DFT results

Within PBE, Ba$_{3}$Zn$_{2}$As$_{4}$ in C2/m is found to have an enthalpy of formation of -0.85 eV atom⁻¹. Ru$_{2}$Co$_{3}$Ni$_{3}$ in P$\bar{4}$m2 (at the lattice parameters of Fe$_{2}$Co$_{3}$Ni$_{3}$) was studied in MS2, where its electronic density of states near the Fermi level (within about 0.2 eV) equals 0.981 states/eV per atom, its spin polarisation in the vicinity of the Fermi level equals 7.82 % and its largest on-site spin moment equals 1.684 μ_B. Within LDA, CrFe$_{2}$Al in Fm$\bar{3}$m (remark: doubtful) is found to have an electronic density of states near the Fermi level (within about 0.4 eV) of 1.010 states/eV per atom. Within MACE-MPA-0 (machine-learned potential), wurtzite BeO (+0.8% biaxial strain parallel to (10$\bar{1}$0)) is found to have an energy relative to the unstrained structure of 1.137 meV/atom and a mean biaxial stress (tension positive) of 3.183 GPa. In experiments on unstrained CaSO4 (Cmcm), the volume is 12.73 Å³/atom (diffraction). CaSO$_{4}$ in F$\bar{4}$3m (uniaxial strain ε = +1% along [111]) was studied in RPBE, where its volume equals 26.6 A^3/atom. NaNiVO$_{4}$ in Cmcm was studied in rev-vdW-DF2, where its largest on-site spin moment equals 1.511 μ_B. Within revPBE+D3, SnGeO4 in P21/c (+1% biaxial strain in the (001) plane) is found to have a computed band-gap energy of 0.51 eV. In the lab, CuInSe2 (I-42d) shows a volume of 24.24 Å³/atom (diffraction). chalcopyrite CuInSe$_{2}$ was studied in SevenNet-l3i5 (machine-learned potential), where its volume equals 25.4 A^3/atom. ordered Ga$_{0.75}$Al$_{0.25}$N in Pm (-1% biaxial strain parallel to (001)) was studied in PBE, where its cell parameter a equals 5.142 Å, its unit cell dimension b equals 3.163 Å, its c-axis length equals 5.566 Å, its calculated density equals 5.359 g cm⁻³, its average distance from each atom to its closest neighbor equals 1.926 Å and its shortest center-to-vertex distance in the Al coordination polyhedron equals 1.898 Å. Ga$_{2}$B$_{2}$N$_{3}$P in Pmm2 was studied in GW (G0W0@PBEsol), where its computed band-gap energy equals 2.06 eV. Measurements on BiTaO4 (P-1) find a band gap of 3.06 eV (powder, UV-vis diffuse reflectance). BiTaO$_{4}$ in Cmmm was studied in PBEsol, where its computed direct gap E$_{g}$,dir equals 1.652 eV. ordered Ba$_{0.5}$Sr$_{0.5}$TiO$_{3}$ in P4/mmm (-1.5% biaxial strain parallel to (001)) was studied in PBEsol (remark: doubtful), where its hole effective mass (harmonic mean over directions) equals 1.127 m₀. body-centered cubic Ru was studied in PBE, where its electronic density of states near the Fermi level (within about 0.2 eV) equals 1.882 states/eV per atom and its mean carrier speed at the Fermi energy equals 3.800 10⁵ m/s. Cu$_{2}$SnF$_{6}$ in P$\bar{3}$1m was studied in SevenNet-0 (machine-learned potential), where its frequency of the lowest Γ-point optical mode (negative values denote imaginary frequencies) equals 64.06 cm^-1. Ca$_{2}$NBr in R$\bar{3}$m ((0001)-plane biaxial strain: +2.25%, cell clamped out of plane) was studied in PBEsol, where its computed direct gap E$_{g}$,dir equals 2.383 eV. Pd2MnNiO4 in C2/m was studied in PBE, where its volume equals 11.2 A^3/atom. Within SevenNet-l3i5 (machine-learned potential), TaNb3Se8 in P2/m (remark: doubtful: it includes the strain energy of another functional's geometry) is found to have an enthalpy of formation of -0.77 eV atom⁻¹. Experiment gives BN (hexagonal (layered), P63/mmc) a smallest direct gap of 6.42 eV (film, 300 K, photocurrent excitation spectroscopy). h-BN in P63/mmc was studied in r2SCANh, where its computed direct gap E$_{g}$,dir equals 4.900 eV. FeNi$_{3}$CuAl$_{3}$ in P4mm was studied in PBE, where its enthalpy of formation equals -0.44 eV atom⁻¹. BaSr$_{2}$Sn$_{3}$O$_{9}$ in P4/mmm (+1.5% biaxial strain parallel to (001)) was studied in PBEsol, where its computed direct gap E$_{g}$,dir equals 1.595 eV. Within r2SCAN, OsSe$_{2}$ in Pa$\bar{3}$ (-1.2% biaxial strain parallel to (001)) is found to have an electronic density of states near the Fermi level (within about 0.4 eV) of 0.060 states/eV per atom. hexagonal MoP was studied in PBE, where its electronic density of states near the Fermi level (within about 0.2 eV) equals 0.407 states/eV per atom and its mean carrier speed at the Fermi energy equals 5.983 10⁵ m/s. Within PET-MAD-S 1.6+D3(BJ) (machine-learned potential), Sr$_{2}$ZnTeO$_{6}$ in C2/m (-0.75% biaxial strain parallel to (001)) is found to have an energy relative to the unstrained structure of 1.134 meV/atom and a mean biaxial stress (tension positive) of -1.975 GPa. Within PBEsol, VNbTi$_{2}$Si$_{4}$ in Pmmm (under an applied pressure of 2.5 GPa) is found to have a volume of 13.9 A^3/atom. Within PBE, Bi2Te3-type In$_{2}$Te$_{3}$ in R$\bar{3}$m is found to have an electronic density of states near the Fermi level (within about 0.2 eV) of 0.286 states/eV per atom. Experimentally, unstrained AlN (P63mc) has an electronic permittivity of 4.6. AlN in Fm$\bar{3}$m (shear strain of +2.4% between the [001] and [110] directions) was studied in PBEsol, where its average ε$_{∞}$ equals 5.158. Mg$_{4}$H$_{2}$O$_{5}$ in P$\bar{3}$m1 (+1.5% uniaxial deformation along [1$\bar{1}$00], cell otherwise fixed) was studied in PET-OMAD-S+D3(BJ) (machine-learned potential), where its energy relative to the unstrained structure equals 1.609 meV/atom and its tension-positive uniaxial stress equals 4.028 GPa. W4GaAlC2 in P-6m2 was studied in PBE (remark: doubtful: it includes the strain energy of another functional's geometry), where its enthalpy of formation equals 0.04 eV atom⁻¹. ordered Mg$_{0.25}$Cd$_{0.5}$Zn$_{0.25}$O in Amm2 was studied in PW91 (remark: doubtful: it includes the strain energy of another functional's geometry), where its enthalpy of formation equals -1.52 eV atom⁻¹. Experimentally, CsI (Pm-3m) has a highest zone-centre phonon of 63.7 cm⁻¹ (give or take 1.7). Within PBEsol, CsCl-type CsI (remark: without LO-TO splitting) is found to have a top zone-centre optical mode of 59 cm^-1. As measured, unstrained BaTiO3 (Pm-3m) has a band gap of 3.41 eV (thermal gap from high-temperature equilibrium conductivity (above 600 C), conductivity minimum vs PO2). cubic perovskite BaTiO$_{3}$ (uniaxial strain ε = +1.5% along [110]) was studied in PBEsol, where its computed band-gap energy equals 1.70 eV. Measurements on WO3 (Pm-3m) find a formation enthalpy of -843 kJ/mol (ReO3 type). WO3 in Pm-3m was studied in PBEsol (remark: doubtful: it includes the strain energy of another functional's geometry), where its enthalpy of formation equals -2.16 eV atom⁻¹.